DFT results

1. ThSn$_2$S$_4$ (space group P2/c): HSE06+D3 net magnetic moment μ 0.0 μ_B/atom
2. BiScO$_4$ (space group Pca2$_1$), (012) surface: r²SCAN semilocal ionisation potential IP = E$_{vac}$ − E$_V$ 7.45 eV, χ (semilocal DFT) 5.92 eV
3. TlNb$_2$S$_4$ (space group R$\bar{3}$m): r2SCAN+rVV10 (remark: the magnetic order is undecided) highest magnetic moment on any atom 0.11 μB, magnetization 0.03 T, spin polarization ratio at the Fermi energy (absolute value) 24 %, energy by which FM order is favored over the best competing order 0.0 meV per magnetic atom
4. Hf$_3$Os$_2$Au$_2$ (space group I4/mmm): r²SCAN crystal density 17.77 g/cc, energy relative to competing phases 61 meV/atom, cohesive energy (E$_{coh}$) 6.67 eV per atom, N(E$_F$) 0.26 per eV per atom
5. Cu$_3$TiTa$_3$O$_{11}$ (space group R$\bar{3}$c): r2SCAN+U net magnetic moment μ 0.0 μ_B/atom
6. LiGdHg7Zn7Se8S8 (space group Cm): r2SCAN+rVV10 (remark: the magnetic order is undecided) highest magnetic moment on any atom 6.96 μB, magnetization 0.11 T, energy by which FM order is favored over the best competing order 0.0 meV per magnetic atom
7. Ta5C3N3 (space group C2/m): r²SCAN net magnetic moment μ 0.0 μ_B/atom
8. Sr$_7$In (space group Pnma): r²SCAN highest magnetic moment on any atom 0.23 μB, magnetization 0.02 T, spin polarization ratio at the Fermi energy (absolute value) 36 %
9. scandium(III) sulfide (space group Fddd): r²SCAN formation energy per atom -2.2 eV per atom [observed: formation enthalpy -1171.5 kJ/mol (298 K)]
10. TiBeSi (space group P6$_3$/mmc): r²SCAN incompressibility 142 GPa
11. CaPd$_6$Ag (space group P4/mmm), (001) surface: r2SCAN+rVV10 surface energy per unit area 1.6 J m-2
12. iron tetraboride (space group Pnnm): r²SCAN incompressibility 283 GPa [observed: bulk modulus 252 GPa (orthorhombic Pnnm, 300 K, single crystal X-ray diffraction in diamond anvil cell)]